{"formula": "tetragonal KN3", "sg": "I4/mcm", "xc": "GGA-PBEsol", "ε_s": 6, "measured": "static permittivity 6.9"}
{"formula": "CePO4", "sg": "No. 14", "xc": "MS2", "formation energy from the elements [eV/atom]": -3.1, "measured": "formation enthalpy -1964 kJ/mol (powder, 298 K, oxide melt solution calorimetry)"}
{"formula": "HgCr2S4", "sg": "No. 227", "xc": "B3LYP", "Cr spin magnetic moment m_s [μB]": 2.87, "measured": "ordered moment 2.7 μB (for Cr, 1.5 K, neutron powder diffraction)"}
{"formula": "rock-salt CaO", "xc": "vdW-DF3-opt2", "bulk elastic modulus [GPa]": 115, "measured": "bulk modulus 113 GPa"}
{"formula": "O3-LiCoO2", "xc": "rVV10", "bulk elastic modulus [GPa]": 147, "measured": "bulk modulus 149 GPa"}
{"formula": "alpha-GeSe", "case": "using the r2SCAN-rVV10 relaxed structure", "xc": "diffusion Monte Carlo", "atomisation energy per atom [eV/atom]": 3.40, "measured": "cohesive energy 642 kJ/mol (heats of formation)"}
{"formula": "LiLuF4", "sg": "I41/a", "xc": "r2SCANh", "formation energy from the elements [eV/atom]": -4.1}
{"formula": "ZrPt", "sg": "No. 63", "xc": "DFT-LDA", "formation energy from the elements [eV/atom]": -1.1, "measured": "formation enthalpy -190 kJ/mol, or -0.99 eV/atom"}